L11 PtCo; r2SCAN meta-GGA (remark: not the ground state); magnetic moment 0.00 μB/atom [lab value: PtCo (tetragonal, P4/mmm): saturation moment per atom = 1.18 μB]
Co2Pt3PdNi2 (space group Pmm2); revTPSS; magnetic moment 0.88 μB/atom
Ba2CaIrO6 (space group Fm-3m), +2.4% uniaxial strain along [001]; r2SCAN meta-GGA (remark: not the ground state); magnetic moment 0.00 μB/atom
LaNiCoGe2 (space group I-4m2); DFT (PBEsol); magnetic moment 0.25 μB/atom
Sr2FeNbO6 (space group P4/mmm), on the lattice of Sr2AlNbO6; DFT-LDA; magnetic moment 0.29 μB/atom
hexagonal InFeO3; DFT (PBE); magnetic moment 0.90 μB/atom
Fe5PtNi4 (space group P4/mmm), +1.8% shear strain between [100] and [001]; DFT (PBEsol); magnetic moment 1.61 μB/atom
ReLi2Cl6 (space group R-3); HSEsol (remark: not the ground state); magnetic moment 0.33 μB/atom
LiV2O4 (space group P2_1/m), -4.5% uniaxial strain along [001]; PBE+rVV10L; magnetic moment 0.43 μB/atom
VPF (space group Cmmm), on the lattice of NbPF; PW91; magnetic moment 0.50 μB/atom
FeNi2 (space group I4/mmm); r2SCAN meta-GGA; magnetic moment 1.41 μB/atom [lab value: FeNi2 (alloy, Fm-3m): saturation moment per atom = 1.444 μB (2 K, SQUID)]
Nb2TiVO8 (space group C2/m); DFT (PBEsol); magnetic moment 0.21 μB/atom
BaLaFe2O6 (space group Fm-3m), -2% uniaxial strain along [111]; WC; magnetic moment 0.67 μB/atom
FeCoB2 (space group P2_1/m), +1.5% uniaxial strain along [001]; DFT (PBEsol); magnetic moment 0.27 μB/atom
Ba2LaRuO6 (space group P-1), -1% uniaxial strain along [100]; HSE06@PBE; magnetic moment 0.30 μB/atom
Mn3Co6Ga2Si (space group I4/mmm); PW91; magnetic moment 1.09 μB/atom